DFT results

Formula	Space group	Functional	Static k value	expt.
Ag$_3$GaIn$_2$Se$_6$	C2	r²SCAN and r²SCAN+rVV10	11.0	-
Ba$_5$P$_4$	Pnma	r²SCAN and r²SCAN+rVV10	21.9	-
ordered InAs$_{0.75}$P$_{0.25}$	P$\bar{4}$3m	r²SCAN and r²SCAN+rVV10	15.0	-
F$_6$H$_6$O$_2$Zr	C2/c	r²SCAN and r²SCAN+rVV10	7.6	-
ordered CdTe$_{0.75}$Se$_{0.25}$	R3m	r²SCAN and r²SCAN+rVV10	10.5	-
Ag$_5$AuF$_8$	I$\bar{4}$	r²SCAN	10.0	-
orthorhombic LaTiO3	Pnma	PBEsol+U	23.7	static permittivity 20 (in the basal plane, dielectric spectroscopy)
La4N2S3	C2/m	r²SCAN and r²SCAN+rVV10	17.7	-
GdLu3S6	P21/m	r²SCAN and PBEsol	17.0	-
CaF$_6$Ge$_2$	C2/c	r²SCAN	5.3	-
BaClNO$_3$	Pnma	r²SCAN	8.7	-
Ag$_2$CdS$_3$SiTe	Cm	r²SCAN	9.9	-
HoAlO3	Pnma	r²SCAN	16.0	-
CuGd$_2$RbSe$_4$	Cmcm	r²SCAN+rVV10 and PBEsol	15.4	-
norsethite barium magnesium carbonate	R$\bar{3}$c	r²SCAN	10.4	-
GdO$_{24}$Y$_{15}$	C2	r²SCAN and HSE06	12.6	-
CsGdSe$_3$Zn	Cmcm	r²SCAN+rVV10 and HSE06	10.2	-
AsCaFMgO$_4$	C2/c	r²SCAN	10.3	-
ordered Ga$_{0.25}$Al$_{1.75}$O$_3$	R$\bar{3}$	r²SCAN	10.4	-
ZnWF6	R-3	r²SCAN+U and HSE06	6.3	-
Fe3(PO4)2(OH)2	P21/c	r²SCAN+U and HSE06	9.8	-
RbHoS2	R-3m	r²SCAN and r²SCAN+rVV10	10.9	-
alpha-tin selenide	Pnma	r²SCAN and r²SCAN+rVV10	30.5	static permittivity 45 (orthorhombic, distorted NaCl)
antimony telluride	P$\bar{3}$m1	r²SCAN and r²SCAN+rVV10	97.1	Sb2Te3 (phase not stated): static permittivity 36.5 (along c, 80 K)
corundum-type gallium oxide	-	r²SCAN	14.1	Ga2O3 (alpha, corundum, R-3c): static permittivity 12.14 (film, in the basal plane, 300 K, infrared ellipsometry with LST relation)
BaO$_3$PtSr	C2/m	r²SCAN	14.8	-
HgMgSSe	R3m	r²SCAN and r²SCAN+rVV10	12.4	-
MoO$_6$Y$_2$	I4$_1$/acd	r²SCAN	15.9	-
LaCuOS	P4/nmm	r²SCAN	20.8	-
CaFeLa$_2$O$_6$	C2/m	r²SCAN+U and HSE06	45.9	-
molybdenum trioxide	P6$_3$	r²SCAN	15.6	MoO3 (Pnma): static permittivity 20 (300 K, average over directions)
Mn$_2$O$_6$Ti	P$\bar{3}$1m	r²SCAN+U and HSE06	43.6	-